- IrP2 [P2_1/c]: WC computed direct gap Eg,dir 1.485 eV
- InGaS2 [R3m]: PBE+D3(BJ) (remark: doubtful) average ε∞ 7.008
- WMo2 [Fmmm], uniaxially strained by -2% along [001]: PET-OMat-S (machine-learned potential) strain energy 6.181 meV per atom, stress along the uniaxial loading direction (positive for tension) -6.250 GPa
- CuAlSe2 [Amm2]: rev-vdW-DF2 cell length a 3.555 Å, lattice parameter b 3.530 Å, c lattice constant 13.00 Å, theoretical density 5.060 g/cc, nearest-neighbor distance averaged over all atoms 2.497 Å, shortest Al nearest-neighbour distance 2.420 Å [lab value: CuAlSe2 (chalcopyrite, I-42d): density 4.7 g/cm³]
- CuO [P4_2/mmc]: BLYP average DOS within approximately ±0.2 eV of the Fermi level 0.549 states/eV per atom, average electron speed at the Fermi level 2.985 10⁵ m/s
- TaWMo6 [Pm]: PBEsol V/N 16 Å³/atom
- LuGa2AlO6 [R3]: optB88-vdW V/N 11 Å³/atom
- delafossite CuAlO2 [R-3m], under biaxial strain of +1.6% in the (0001) plane: rigid-ion Morse (force field) strain energy 5.868 meV per atom, mean biaxial stress (tension positive) 5.769 GPa
- HfZrNi2Sn2 [R3m], +4.5% biaxial strain in the (11-20) plane, other dimensions held: PBE strain energy 62.62 meV per atom, mean biaxial stress (tension positive) 10.50 GPa
- Zr3SnO8 [R-3]: PBEsol me* 0.85 m0
- In6AlGaS8 [Amm2], under biaxial strain of -2.4% in the (010) plane: MACE-MPA-0 (machine-learned potential) V/N 26 Å³/atom
- ZrSSe [P3m1], uniaxially strained by -2.4% along [11-20]: GFN1-xTB (tight binding) (remark: doubtful: it relaxed to a cell whose proportions differ from the given one's by over 8%) V/N 23 Å³/atom
- NaLi2Sb [Fm-3m]: HSEsol computed E_gap 1.3 eV
- AgCuO [Cmme], under 2.5 GPa pressure: PET-OMAD-S (machine-learned potential) lowest zone-centre optic mode frequency (negative when imaginary) 38.97 1/cm
- Si7C4Ge3 [Cm], +3% uniaxial strain along [001]: PBE+D3 V/N 14 Å³/atom
- HfZr5O6 [P-6]: PBEsol theoretical density 8.081 g/cc, nearest-neighbor distance averaged over all atoms 2.174 Å, cell length a 5.239 Å, c lattice constant 6.317 Å, average first-shell bond length around the Zr site 2.220 Å
- NaCuGaS3 [Imm2]: PBE V/N 19 Å³/atom
- Zr3Ge3N8 [R3]: PET-OMat-S (machine-learned potential) lowest zone-centre optic mode frequency (negative when imaginary) 91.04 1/cm
- TaNbW2S4Se4 [P-6m2]: r2SCAN+rVV10 formation enthalpy -1.0 eV per atom
- Al3As2Sb [P3m1], fixed Ga3As2Sb cell: PBE hole effective mass (harmonic mean over directions) 0.214 m0
- ferroelectric LiTaO3: GLLB-SC (remark: doubtful) me* 1.27 m0
- MgZn3O4 [Pmm2], -3% biaxial strain in the (001) plane, other dimensions held: PBEsol nearest-neighbor distance averaged over all atoms 1.930 Å, shortest O nearest-neighbour distance 1.918 Å, longest O–neighbour distance in the first coordination sphere 1.943 Å
- TlBiI4 [Cmmm]: GLLB-SC me* 0.35 m0
- FePd [C2/m]: PET-OMat-S (machine-learned potential) B0 154 GPa
- YMnGa [P4/nmm]: PET-OMat-S (machine-learned potential) elastic stiffness coefficient c44 31.68 GPa, ν_VRH 0.294, polycrystalline longitudinal sound velocity 4.166 km s⁻¹, aggregate shear-wave velocity VS 2.250 km s⁻¹, Debye temperature from elastic wave velocities 276.5 K
- AgGaOS [P3m1]: PBE formation enthalpy -0.5 eV per atom
- La2NiSiTe6 [P4/mmm]: r²SCAN formation enthalpy -0.6 eV per atom
- SbFeO2F2 [C2/c], at 4 GPa: HSE03 computed direct gap Eg,dir 2.119 eV, largest atomic spin magnetic moment 4.268 Bohr magnetons
- 4H-Cu, uniaxially strained by +0.5% along [11-20]: GFN1-xTB (tight binding) (remark: without LO-TO splitting) highest Γ-point phonon frequency 149 1/cm
- InAl2BAs4 [P3m1]: PET-OMat-S (machine-learned potential) elastic stiffness coefficient c44 30.62 GPa, ν_VRH 0.286, Vickers hardness predicted by an empirical model 5.055 GPa, polycrystalline longitudinal sound velocity 5.035 km s⁻¹, aggregate shear-wave velocity VS 2.755 km s⁻¹, Debye temperature from elastic wave velocities 323.7 K
- Ge2BiSbTe5 [P1], P1 order with 56% unlike pairs: LDA (remark: doubtful: the gap is so narrow that the bands may be crossed or inverted) computed E_gap 0.1 eV
- B2 CoFe [Pm-3m]: r²SCAN net spin moment 2.4 μ_B/atom [lab value: saturation moment per atom 2.42 μB (magnetization)]